According to r²SCAN, monoclinic Hg2Zn2Se3Te (C2) has a mean atomic volume of 27.3 Å³/atom.
At the EAM (force field) level, trigonal Co2Ni (P-3m1) shows a mean atomic volume of 11.1 Å³/atom.
According to r²SCAN, VRe (P21/m) has a mean atomic volume of 13.9 Å³/atom.
According to GGA-PBEsol, t-HfO2 has a mean atomic volume of 10.8 Å³/atom. In experiments on HfO2 (P21/c), the volume is 11.53 Å³/atom (diffraction).
At the SCAN level, tetragonal Ba2Ag4CuGe3 (P-4m2) (+1.5% biaxial strain in the (001) plane) shows a mean atomic volume of 22.5 Å³/atom.
At the HSE level, orthorhombic Na2PtS2 (Immm) (+0.8% uniaxial strain along [010]) shows a mean atomic volume of 20.2 Å³/atom.
According to GGA-PBEsol, monoclinic MgSnN2O8 (C2/m) has a mean atomic volume of 10.2 Å³/atom.
According to SCAN, kesterite ZnCu2GeSe4 has a mean atomic volume of 21.6 Å³/atom. Measurements on ZnCu2GeSe4 (I-42m) find a volume of 21.73 Å³/atom (diffraction).
At the HSE level, NaCrSe2 (P-3m1) (at 1.5 GPa) shows a mean atomic volume of 20.3 Å³/atom. When NaCrSe2 (R-3m) at ambient pressure is measured, the volume is 20.50 Å³/atom (300 K, diffraction).
At the PET-OMat-S (machine-learned potential) level, tetragonal ScCo2Ga2 (I4/mmm) shows a mean atomic volume of 15.3 Å³/atom.
At the SevenNet-l3i5 (machine-learned potential) level, trigonal Ti3IrCo2 (P-3m1) shows a mean atomic volume of 14.0 Å³/atom.
According to GFN1-xTB (tight binding), zinc-blende Si0.5Ge0.5 has a mean atomic volume of 23.1 Å³/atom.
At the r²SCAN level, orthorhombic HfGe2 (Cmcm) (+1% uniaxial strain along [001]) shows a mean atomic volume of 17.8 Å³/atom. Experiment gives unstrained HfGe2 (Cmcm) a volume of 18.03 Å³/atom (diffraction).
At the rev-vdW-DF2 level, alpha-CO (-2.4% uniaxial strain along [001]) (remark: doubtful: two programs disagree under rev-vdW-DF2) shows a mean atomic volume of 21.0 Å³/atom.
According to PET-OMat-S (machine-learned potential), tetragonal Ga2AlAs3 (I-4m2) (+1.2% biaxial strain in the (001) plane) has a mean atomic volume of 24.0 Å³/atom.
According to SCAN, fluorite-type AuAl2 (+1% biaxial strain in the (111) plane) has a mean atomic volume of 17.9 Å³/atom. When unstrained AuAl2 (Fm-3m) is measured, the volume is 18.00 Å³/atom (diffraction).